Computed values

intermetallic YBi2Pb (space group P4/mmm, No. 123) by WC → mean density of states in a window of roughly ±0.2 eV centred on E_F 0.569 states/eV per atom, mean Fermi velocity ⟨v_F⟩ 7.144 10⁵ m/s
ZnGeN2 (space group P-6m2, No. 187), pressurized to 1 GPa by PBE+D3(BJ) → mean density of states in a window of roughly ±0.2 eV centred on E_F 0.390 states/eV per atom
GaBP2 (space group R3m, No. 160) by SCAN → harmonic mean of the directional hole effective masses 0.274 m0
AuBr (gold bromide) (space group P4_2/ncm, No. 138) by r2SCAN+D3(BJ) (remark: doubtful: it includes the strain energy of another functional's geometry) → ΔE_f -0.3 eV atom⁻¹ [observed: formation enthalpy = -14 kJ/mol (powder, 298.15 K, evaluated thermochemical table)]
tetragonal InTe (space group I4/mcm) by r²SCAN → average volume per atom 33 Å³/atom [observed: InTe (Fm-3m): volume = 29.22 Å³/atom (diffraction)]
V4MoCAs4 (space group P3m1, No. 156) by GGA-PBE → ΔE_f -0.3 eV atom⁻¹
InGaPSb (space group P3m1, No. 156), pressurized to 1.5 GPa by SCAN → calculated direct band gap 0.269 eV
Ba2NbTiO6 (space group P4/mmm), +1% biaxial strain in the (110) plane by GGA-PBEsol → length of lattice vector a 4.045 Å, c lattice constant 8.147 Å, ρ_calc 6.372 g/cm³, average distance from each atom to its closest neighbor 2.182 Å, smallest first-neighbour distance of titanium 2.022 Å, distance from Ti to its farthest first-shell neighbor 2.042 Å
HfTiO4 (hafnium titanium oxide) (space group I-4m2, No. 119) by GGA-PBE → length of lattice vector a 3.907 Å, c lattice constant 10.17 Å, ρ_calc 6.213 g/cm³, average distance from each atom to its closest neighbor 1.995 Å [observed: HfTiO4 (Pbcn): density = 7.21 g/cm³]
B2AlAs3 (space group Imm2, No. 44) by GGA-PBE → electron band mass 0.35 m0
PbNi3S4 (lead nickel sulfide) (space group Pmmm, No. 47) by PET-OMat-S (machine-learned potential) → ΔE_f -0.3 eV atom⁻¹
Fe2SnSi (iron tin silicide) (space group P-6m2, No. 187), pressurized to 9 GPa by GGA-PBE → average volume per atom 14 Å³/atom